DFT results

Task: estimate the PBEsol result for trigonal CoNiAl in P3m1, trigonal.
Answer: density of states within about 0.2 eV of the Fermi level 1.069 states/eV per atom, mean Fermi velocity 2.116 10⁵ m/s, spin polarisation near the Fermi level -35.89 % and largest spin moment on one atom 1.084 μB

Q: What does EAM (force field) give for PtPdAu6 in P4/mmm?
A: The bulk modulus is 175 GPa.

Q: What does PBE+D3(BJ) give for orthorhombic GaAlSb2 in Pmc21, orthorhombic (+5.4% shear strain between [100] and [010])?
A: The calculated band gap is 0.18 eV.

Q: What does PBEsol give for rhombohedral GeTe (+0.5% uniaxial strain along [11-20])?
A: The energy relative to the unstrained cell is 0.143 meV/atom and the uniaxial stress, positive in tension is 0.385 GPa.

Q: What does rev-vdW-DF2 give for 1T-GeSe2 in P-3m1 (on the lattice of SnSe2) (remark: without LO-TO splitting)?
A: The top optical phonon is 243 cm-1.

Task: estimate the PBEsol result for tetragonal YTaO4 in P4/nbm, tetragonal.
Answer: energy of formation -3.32 eV/atom
Experimentally, YTaO4 (M' monoclinic, P2/c) has a formation enthalpy of -2067 kJ/mol (powder, 298 K, oxide melt solution calorimetry with literature oxide enthalpies).

Q: What does revPBE give for monoclinic PdNi3Ag2Sn2 in Pm, monoclinic?
A: The volume is 16.1 Å³/atom.

Task: estimate the LDA result for tetragonal MgPbBi2 in P4/mmm, tetragonal (-2.4% biaxial strain in the (001) plane) (remark: doubtful).
Answer: energy relative to the unstrained cell 6.116 meV/atom

Q: What does PBE give for orthorhombic BaAgFeAs2 in F222, orthorhombic?
A: The lattice constant a is 6.024 Å, the lattice constant b is 6.025 Å, the lattice constant c is 12.78 Å, the density is 6.458 g/cm³ and the mean distance to the nearest neighbour is 2.751 Å.

Q: What does PBEsol give for CsCl-type CoTi?
A: The density of states within about 0.2 eV of the Fermi level is 1.006 states/eV per atom, the mean Fermi velocity is 3.264 10⁵ m/s, the spin polarisation near the Fermi level is 22.11 % and the largest spin moment on one atom is 0.807 μB.

Task: estimate the LDA result for wurtzite InN in P63mc, hexagonal.
Answer: bulk modulus 144 GPa
In experiments on it, the bulk modulus is 144 GPa (wurtzite, X-ray diffraction).

Q: What does r2SCAN+D3(BJ) give for orthorhombic TaW3S8 in Pmm2, orthorhombic (+2% biaxial strain in the (010) plane, other dimensions held)?
A: The density of states within about 0.4 eV of the Fermi level is 0.193 states/eV per atom, the energy relative to the unstrained cell is 12.88 meV/atom and the mean in-plane stress, positive in tension is 5.606 GPa.

Task: estimate the SevenNet-l3i5 (machine-learned potential) result for orthorhombic DyLaNi2C4 in Amm2, orthorhombic (+2.4% biaxial strain in the (001) plane).
Answer: volume 13.4 Å³/atom

Q: What does PBE give for Ca2In2O5 in Ima2 (-0.5% biaxial strain in the (001) plane)?
A: The mean electron mass is 0.33 m_e.

Q: What does PBEsol give for perovskite KMgF3 in Pm-3m, cubic?
A: The Poisson's ratio (Hill average) is 0.236, the longitudinal speed of sound in a polycrystal is 6.576 km/s, the transverse speed of sound in a polycrystal is 3.867 km/s and the elastic Debye temperature is 546.7 K.
Experiment gives KMgF3 (Pm-3m) a Poisson's ratio of 0.233 (cubic perovskite, 293 K, Hill average of single-crystal elastic constants, ultrasonic pulse), a longitudinal speed of sound of 6.669 km/s (cubic perovskite, 293 K, Hill average of single-crystal elastic constants, ultrasonic pulse), a transverse speed of sound of 3.934 km/s (cubic perovskite, 293 K, Hill average of single-crystal elastic constants, ultrasonic pulse) and a Debye temperature of 556.5 K (perovskite, single crystal, 293 K, from elastic constants, from Hill average velocities, ultrasonic pulse).

Task: estimate the EAM (force field) result for orthorhombic AgCuAl2 in Pmm2, orthorhombic (remark: doubtful: it relaxed to a cell whose proportions differ from the given one's by over 8%; without LO-TO splitting).
Answer: top optical phonon 304 cm-1

Task: estimate the LDA result for Ca2AlTaO6 in P4/mmm (on the lattice of Pb2AlTaO6).
Answer: lowest optical phonon at the zone centre (negative if imaginary) -85.74 cm⁻¹ and mean electronic relative permittivity 4.612

Task: estimate the r2SCAN result for monoclinic Ge2Bi2Te5 in Cm, monoclinic.
Answer: volume 33.4 Å³/atom

Q: What does RPBE give for rhombohedral AlRhCo2 in R-3m, rhombohedral?
A: The net moment is 0.68 μB/atom.

Q: What does GFN1-xTB (tight binding) give for monoclinic AlInGa4N6 in Cm, monoclinic (+1.5% shear strain between [100] and [010])?
A: The energy relative to the unstrained cell is 0.459 meV/atom and the shear stress is 0.730 GPa.

Q: What does PBE+D3(BJ) give for orthorhombic Al4P2BiSb in Pmm2, orthorhombic?
A: The calculated band gap is 0.18 eV.

Q: What does r2SCAN give for cubic Au2PdSn in Fm-3m, cubic (on the lattice of Au2NiSn)?
A: The density of states within about 0.2 eV of the Fermi level is 0.361 states/eV per atom and the mean Fermi velocity is 9.613 10⁵ m/s.

Task: estimate the PBEsol result for tetragonal Sr2CrCoO6 in P4/mmm, tetragonal (remark: doubtful).
Answer: largest spin moment on one atom 1.694 μB

Task: estimate the PBEsol result for Ag2Ga in P-62m (at 6 GPa).
Answer: lattice constant a 7.513 Å, lattice constant c 2.851 Å, density 10.21 g/cm³, mean distance to the nearest neighbour 2.666 Å, shortest distance from Ag to its first shell of neighbours 2.624 Å and longest distance from Ag to its first shell of neighbours 2.908 Å